DFT results

Ni2W2Si3Ge (P4mm), +3% shear strain between [100] and [001] by DFT-r2SCAN -> electronic DOS in a window of about ±0.2 eV centered on the Fermi energy 0.680 states/eV per atom, ΔE vs. the undeformed cell 1.407 meV per atom, shear stress τ 1.113 GPa
CoGeO3 (R32), spins ferromagnetic by DFT-HSE06 -> theoretical VBM–CBM gap 2.9 eV
tetragonal BCr₂, +2% axial strain in the [001] direction by DFT (LDA) -> electronic DOS in a window of about ±0.2 eV centered on the Fermi energy 0.873 states/eV per atom, ΔE vs. the undeformed cell 4.378 meV per atom, uniaxial stress σ (positive in tension) 8.027 GPa
Cl₃F₃GeSi (C2/m, monoclinic), under 3 GPa by r2SCAN+rVV10+SOC -> electron band mass 0.73 m_0
chalcopyrite AgGaS2 (I-42d), +3% uniaxial strain along [100] by DFT-PBEsol -> volume 21 Å^3/atom; vs expt.: unstrained AgGaS2 (I-42d): volume 21.30 Å³/atom (diffraction)
Zr₂CoGe (zirconium cobalt germanide) (P2₁/m, monoclinic), (010)-plane biaxial strain: +1% by DFT-PBEsol -> volume 17 Å^3/atom
BePSbSn (Cc, monoclinic), cell parameters taken from BeSnPAs by DFT-r2SCAN (remark: doubtful: the gap is so narrow that the bands may be crossed or inverted) -> theoretical minimum direct energy gap 0.239 eV
Ba₄TiRu₃O₁₂ (barium titanium ruthenium oxide) (R3̄m, rhombohedral), under 2.5 GPa by MACE-MPA-0 (machine-learned potential) -> volume 14 Å^3/atom
C3H12GaN (R3m) by r2SCAN+D4 -> theoretical minimum direct energy gap 6.194 eV
ordered Si₀.₅Ge₀.₅ (P6̄m2, hexagonal) by Tersoff (force field) (remark: without LO-TO splitting) -> highest optical phonon frequency at Γ 503 cm^-1; vs expt.: Si0.5Ge0.5 (diamond-type random alloy, Fd-3m): highest zone-centre phonon 490 cm⁻¹ (film, 300 K, Raman scattering)
Li₃PSe₄ (I4̄2m, tetragonal) by DFT (LDA) -> theoretical VBM–CBM gap 1.8 eV
ordered Cd₀.₄Zn₀.₆S₀.₈Te₀.₂ (R3m, rhombohedral) by DFT-r2SCAN -> crystal density 4.795 g/cm3, nearest-neighbor distance averaged over all atoms 2.415 angstrom, lattice parameter a 4.016 angstrom, c-axis length 50.35 angstrom, average first-shell bond length around the Cd site 2.609 angstrom
YCuS₂ (yttrium copper sulfide) (Pnma, orthorhombic) by DFT-HSE06 -> theoretical minimum direct energy gap 2.823 eV, ΔE relative to C2/m 0.80 meV per atom
AsSbZn (P3m1, trigonal), (0001)-plane biaxial strain: -4.5% by DFT-HSE06 -> theoretical VBM–CBM gap 0.0 eV
SrIn2O4 (I4/mmm) by DFT (LDA) -> hole conductivity effective mass (directional harmonic mean) 1.606 m_0
intermetallic WAl₄ (I4/m, tetragonal) by PET-MAD-S 1.6 (machine-learned potential) (remark: doubtful: the cell is unstable against strain in DFT) -> second-order elastic constant C44 101.1 GPa, Poisson's ratio (Voigt–Reuss–Hill average) 0.226, longitudinal sound velocity vl (polycrystalline) 6.159 km/s, transverse elastic wave velocity in the polycrystal 3.663 km/s, elastic Debye temperature θD 488.9 K
C₂CdN₂Se₂ (P2₁/c, monoclinic) by rVV10 -> hole conductivity effective mass (directional harmonic mean) 1.219 m_0, Γ-point frequency of the computational cell's topmost phonon branch 2102 cm^-1
InGaAlTe3 (Cm), +2.4% biaxial strain in the (001) plane by rev-vdW-DF2 -> hole conductivity effective mass (directional harmonic mean) 0.611 m_0, ΔE vs. the undeformed cell 5.777 meV per atom, mean biaxial stress (tension positive) 1.124 GPa
Lu₄Sb₃Se (Pmm2, orthorhombic) by DFT-PBEsol -> enthalpy of formation -1.1 eV/atom
Ruddlesden–Popper Sr3Ti2O7 (I4/mmm) by rigid-ion Morse (force field) -> volume 13 Å^3/atom; vs expt.: volume 12.92 Å³/atom (diffraction)
AlAs₃In₃N (P3m1, trigonal), (0001)-plane biaxial strain: +1.2% by DFT-r2SCAN -> lattice parameter a 4.091 angstrom, c-axis length 13.24 angstrom, crystal density 5.280 g/cm3, nearest-neighbor distance averaged over all atoms 2.413 angstrom, d_max from In to its first coordination shell 2.658 angstrom, perpendicular strain ε⊥ along the (0001) normal -0.667 %
C₂H₆Cd (P2₁/c, monoclinic), sheared by +2.25% between the [010] and [100] axes by HSE06+D3 (remark: doubtful) -> hole conductivity effective mass (directional harmonic mean) 1.344 m_0
Y₃ScO₆ (yttrium scandium oxide) (R3̄, rhombohedral), under 4 GPa by DFT-PBEsol -> theoretical minimum direct energy gap 4.715 eV
intermetallic Fe₇InAl₄ (P3̄m1, trigonal) by MACE-MPA-0 (machine-learned potential) -> Hill-averaged shear modulus GH 68.11 GPa, E_Hill 176.8 GPa, second-order elastic constant C11 267.4 GPa, second-order elastic constant C12 94.54 GPa, second-order elastic constant C13 80.48 GPa, second-order elastic constant C33 268.4 GPa